DFT results

- Ca3Ga2O6 in I4/mmm, at 6 GPa: r²SCAN+SOC volume 11.7 Å³/atom
- Pb$_{3}$BiZr$_{4}$La$_{4}$ in I4mm, #107: r²SCAN volume 29.9 Å³/atom
- VMoIrRh in Pmmm: HSEsol volume 13.6 Å³/atom
- AgLa$_{5}$ in P4/mmm, #123, +3% (110) biaxial strain: MS-B86bl volume 34.3 Å³/atom
- GaAl$_{2}$LaN$_{4}$ in Pmm2, #25: GGA-PBEsol volume 12.8 Å³/atom
- NbKF$_{6}$ in Fm$\bar{3}$m, #225: GGA-PBEsol volume 23.3 Å³/atom; vs lab value: NbKF6 (P-4c2): volume = 16.85 Å³/atom (diffraction)
- InAuZr in P6$_{3}$mc, #186: r²SCAN volume 21.1 Å³/atom
- Ga$_{2}$Li$_{2}$SeS$_{3}$ in C2, #5: SevenNet-0 (machine-learned potential) volume 21.4 Å³/atom
- Cs2BaCaZnSe4 in Cm: BEEF-vdW volume 38.2 Å³/atom
- VTlK$_{2}$Se$_{4}$ in I$\bar{4}$2m, #121: r²SCAN volume 30.6 Å³/atom
- PbN₃Cl in P2₁/m, no. 11: MACE-MPA-0 (machine-learned potential) volume 19.2 Å³/atom
- InCd$_{2}$AgSe$_{4}$ in I$\bar{4}$2m, #121: r²SCAN volume 28.5 Å³/atom
- ZrS3 in P21/m, -3.6% biaxial strain in the (001) plane: DFT-LDA volume 18.5 Å³/atom
- Al$_{3}$Ga$_{2}$InSe$_{3}$S$_{3}$ in P31m, #157: HSE06+D3 volume 24.4 Å³/atom
- PdNiPt$_{8}$ in P4/m, #83, -0.8% (001) biaxial strain: GGA-PBEsol volume 14.5 Å³/atom
- AlIn$_{4}$PAs$_{4}$ in Imm2, #44, under uniaxial strain of +3% in the [100] direction: GGA-PBEsol volume 26.8 Å³/atom